First-principles data

Ga6As5Sb [Pm] was studied in r2SCAN meta-GGA, where its electron effective mass equals 0.04 m_e.

scandium chromium nitride (Sc<sub>3</sub>CrN) [Pm-3m] was studied in DFT (PBEsol) (remark: not the ground state), where its formation energy equals -0.58 eV/atom.

MgPt<sub>2</sub>Al intermetallic [P4/mmm] (uniaxial strain ε = +0.5% along [001]) was studied in DFT-LDA, where its density of states within about 0.2 eV of the Fermi level equals 0.293 states/eV per atom, its mean Fermi velocity equals 7.182 10⁵ m/s, its energy relative to the unstrained cell equals 0.051 meV/atom and its uniaxial stress, positive in tension equals 0.636 GPa.

Within HSE06 hybrid DFT, Ruddlesden-Popper strontium orthotitanate is found to have a calculated smallest direct gap of 3.691 eV.

C<sub>5</sub>H<sub>5</sub>Br<sub>5</sub> [P2<sub>1</sub>/c] (under 4 GPa) was studied in rVV10, where its lowest optical phonon at the zone centre (negative if imaginary) equals 41.26 cm⁻¹.

Within BEEF-vdW, zinc iridium fluoride (ZnIrF<sub>6</sub>) [R-3] is found to have a magnetic moment of 0.12 μB/atom.

Within TASK, Ge<sub>2</sub>HfSSe<sub>5</sub> [Cm] is found to have a calculated smallest direct gap of 0.970 eV.

titanium rhodium zinc germanide (TiRh<sub>4</sub>Zn<sub>2</sub>Ge) [P4/mmm] (P4/mmm configuration, 33% heteroatomic pairs) was studied in r2SCAN meta-GGA, where its lattice constant a equals 4.237 Å, its lattice constant c equals 6.066 Å, its density equals 10.11 g/cm³ and its mean distance to the nearest neighbour equals 2.599 Å.

Sc<sub>4</sub>CoAg<sub>3</sub> intermetallic [P4/mmm] (uniaxial strain ε = +2.4% along [001]) was studied in PET-OMat-S (machine-learned potential), where its energy relative to the unstrained cell equals 1.628 meV/atom and its uniaxial stress, positive in tension equals 1.088 GPa.

AlAs<sub>5</sub>B<sub>4</sub> [Imm2] was studied in r2SCAN meta-GGA, where its formation energy equals -0.08 eV/atom.

Within DFT (PBEsol), Li<sub>2</sub>MgS<sub>4</sub>Si [I-4] ((001) in-plane biaxial strain of -1%) is found to have an electron effective mass of 0.50 m_e.

Within r²SCAN+D3(BJ), C<sub>6</sub>H<sub>18</sub>B<sub>3</sub>Cl<sub>6</sub>N<sub>3</sub>Ge<sub>3</sub> [R3c] is found to have a volume of 13.0 Å³/atom.

La2MnCo3P4 [P-4m2] was studied in DFT (PBEsol), where its volume equals 14.6 Å³/atom.

Within vdW-DF2, silver vanadium gallium oxide (Ag<sub>2</sub>VGaO<sub>4</sub>) [C2/m] (remark: doubtful: it includes the strain energy of another functional's geometry) is found to have a formation energy of -1.54 eV/atom.

Within RS-DDH, calcium scandium copper sulfide (CaScCuS<sub>3</sub>) [Cmcm] is found to have a calculated band gap of 1.83 eV.

francium nickel hydride (Fr<sub>2</sub>NiH<sub>4</sub>) [I4/mmm] (at the lattice parameters of Fr<sub>2</sub>PtH<sub>4</sub>) was studied in HSE06 hybrid DFT, where its electron effective mass equals 0.57 m_e.

Within rVV10, carbon disulphide [R-3c] (under 1 GPa) is found to have a calculated band gap of 2.36 eV.

Within HSE06 hybrid DFT, CaPdPO6 [P312] is found to have a calculated band gap of 0.00 eV.

C<sub>10</sub>H<sub>15</sub>N<sub>3</sub>O<sub>8</sub> [P1] (under 2 GPa) was studied in HSE06+D3, where its volume equals 7.8 Å³/atom. As measured, C10H15N3O8 (P1) at ambient pressure has a volume of 8.78 Å³/atom (291 K, diffraction).

MgSbSe<sub>3</sub> [R-3] was studied in r²SCAN+D3(BJ), where its electron effective mass equals 0.51 m_e.

Within HSE06 hybrid DFT, cobalt palladium selenide (Co<sub>2</sub>PdSe<sub>4</sub>) [P1] (Cm-ordered) is found to have a density of states within about 0.4 eV of the Fermi level of 0.274 states/eV per atom.

VTe2 [P-6m2] was studied in rev-vdW-DF2, where its formation energy equals -0.28 eV/atom.

Within PBEsol+DMFT, Fe7Al2 [P-3m1] (at 5 GPa) is found to have a largest lasting moment of a d shell in the paramagnet of 2.193 μB and a largest instantaneous moment of a d shell of 2.523 μB.

Within DFT-LDA, CrSi2-type tantalum digermanide is found to have a calculated band gap of 0.00 eV. Experimentally, it has a band gap of 0 eV (C40, a metal, no gap).

ZrIrGa<sub>5</sub> intermetallic [P4/mmm] ((001) in-plane biaxial strain of -1%) was studied in v2-sregTM, where its density of states within about 0.2 eV of the Fermi level equals 0.359 states/eV per atom.

Within DFT (PBEsol), Cd3GeS3Te [Amm2] is found to have an electron effective mass of 0.40 m_e.

Within HSE06 hybrid DFT, ordered In<sub>0.6</sub>Ga<sub>0.4</sub>N [I-4m2] is found to have a calculated smallest direct gap of 1.144 eV.

Within PBEsol+U+SOC, HOY [F-43m] (at the lattice parameters of LaOH) is found to have an electron effective mass of 0.64 m_e.

SrCa<sub>3</sub>Pt<sub>2</sub>Pd intermetallic [R3m] (R3m configuration, 25% heteroatomic pairs) was studied in OFR2, where its calculated band gap equals 0.00 eV.

Nb3Ga2 [P4/mbm] was studied in DFT-LDA, where its density of states within about 0.2 eV of the Fermi level equals 0.396 states/eV per atom.

tungsten tantalum sulfide (WTa<sub>3</sub>S<sub>8</sub>) [P-6m2] was studied in rev-vdW-DF2, where its volume equals 19.1 Å³/atom.

MnTiCu [P4/nmm] was studied in PET-OMat-S (machine-learned potential), where its elastic constant C44 equals 84.95 GPa, its Poisson's ratio (Hill average) equals 0.329, its longitudinal speed of sound in a polycrystal equals 4.981 km/s, its transverse speed of sound in a polycrystal equals 2.516 km/s and its elastic Debye temperature equals 350.2 K.